With r²SCAN, we obtain for ordered Si0.5Ge0.25Sn0.25(11-20) in P3m1 (8.2 Å slab, dangling bonds saturated with H) an EA of 3.28 eV.
Calculations on ordered Mg0.5Cd0.5S(11-20) in P3m1 (t_film = 6.0 Å) with LDA yield an EA of 3.87 eV.
With HSE06, we obtain for a 2D sheet of Bi2Te3 an EA of 4.46 eV.
With r²SCAN, we obtain for a neutral oxygen monovacancy (V(O)) (site 4 of 4) in a sheet of W4S3O5 (36-atom supercell) (remark: doubtful) an EA of 4.32 eV.
Calculations on TlGaSeTe(100) in P4/mbm (t_film = 8.5 Å) with PW91 yield an EA of 4.66 eV.
With r²SCAN, we obtain for CsGeBr2Cl(010) in Cm (t_film = 8.0 Å) an EA of 2.67 eV.
With PBEsol, we obtain for the (010) surface of Ge2Sc2Se2Te3 in Cm (5.7 Å film) an EA of 3.67 eV.
With PBE, we obtain for 15R-ZnS(11-20) in R3m (t_film = 5.8 Å) an EA of 3.56 eV. In the lab, ZnS (zincblende, F-43m) shows an electron affinity of 3.9 eV.
With PBEsol, we obtain for the (110) surface of orthorhombic tridymite (SiO2) in C2221 (13.0 Å film) an EA of 4.87 eV. As measured, SiO2 (phase not stated) has an electron affinity of 0.9 eV.
With PBEsol, we obtain for a sheet of WMo2S6 an EA of 4.17 eV.
With PBE, we obtain for CuInS2(11-20) in P3m1 (t_film = 7.9 Å) an EA of 4.56 eV. In experiments on CuInS2 (chalcopyrite, I-42d), the electron affinity is 4.04 eV.
Calculations on InGaAlP3(11-20) in P3m1 (t_film = 7.9 Å) with PBEsol yield an EA of 4.20 eV.
Calculations on a 2D sheet of Ge2BiSb3Te8 in Pm (layer count 1) with r²SCAN (remark: doubtful) yield an EA of 4.09 eV.
Calculations on the (11-20) surface of ferroelectric LiTaO3 in R3c (7.7 Å film) with PBEsol yield an EA of 3.91 eV.
With PBE, we obtain for ScCuS2(11-20) in P3m1 (t_film = 9.4 Å) an EA of 3.85 eV.
With r²SCAN+D3(BJ), we obtain for a 2D sheet of monoclinic InSe in C2/m (3-layer stack) an EA of 3.91 eV. Experimentally, InSe (layered, R3m) has an electron affinity of 4.45 eV (few layers).
Calculations on a (010)-oriented film of LaYO3 (thickness: approx. 8 Å, indexing: ordered cell) with WC yield an EA of 0.67 eV.
With revTPSS, we obtain for the (010) surface of In3PSb2 in Imm2 (13.4 Å film) an EA of 4.10 eV.
Calculations on a 2D sheet of ordered W0.5Mo0.5S2 with r²SCAN yield an EA of 4.26 eV.
With PBEsol, we obtain for NaBiTe2(11-20) in R3m (t_film = 7.9 Å) an EA of 3.99 eV.
With SCAN, we obtain for the (010) surface of Al3InN4 in Cm (8.0 Å film) an EA of 3.67 eV.
Calculations on the (110) surface of rock-salt BaSe in Fm-3m (6.9 Å film) with PBE yield an EA of 2.47 eV. When BaSe (cubic, Fm-3m) is measured, the electron affinity is 0.95 eV (298 K).
With PBE, we obtain for a (110) film of NaLaO2 (about 8 Å thick, with Dy for the outermost La) an EA of 2.46 eV.
With PBE, we obtain for the (100) surface of ZrTiO4 in I-4m2 (7.8 Å film) an EA of 3.86 eV.
Calculations on a (010)-oriented film of Sc2In3AlN6 (thickness: approx. 10 Å, indexing: ordered cell) with PBEsol yield an EA of 3.59 eV.
With r²SCAN+D3(BJ), we obtain for a 2D sheet of HfSnS4 in P2/m (2-layer stack) an EA of 6.27 eV.
Calculations on the (100) surface of Ga3PAs2 in Imm2 (8.0 Å film) with PBE0@PBE yield an EA of 3.34 eV.
With PBE+D3(BJ), we obtain for a 2D sheet of ordered Bi2S1.5Te1.5 in C2/m (layer count 1) an EA of 4.71 eV.
Calculations on ordered Hf0.5Zr0.5Se2(100) in I-4m2 (t_film = 7.9 Å) with PBEsol (remark: doubtful: the cell's symmetry or starting geometry may have kept it from a lower structure) yield an EA of 5.06 eV.
With PBE, we obtain for the (11-20) surface of InGa2AlAs4 in R3m (10.3 Å film) an EA of 4.13 eV.
Calculations on the (11-20) surface of wurtzite MgSe in P63mc (8.4 Å film) with LDA yield an EA of 3.80 eV.
Calculations on a 2D sheet of 1T-HfS2 (2-layer stack) with PBE0@PBE yield an EA of 4.44 eV.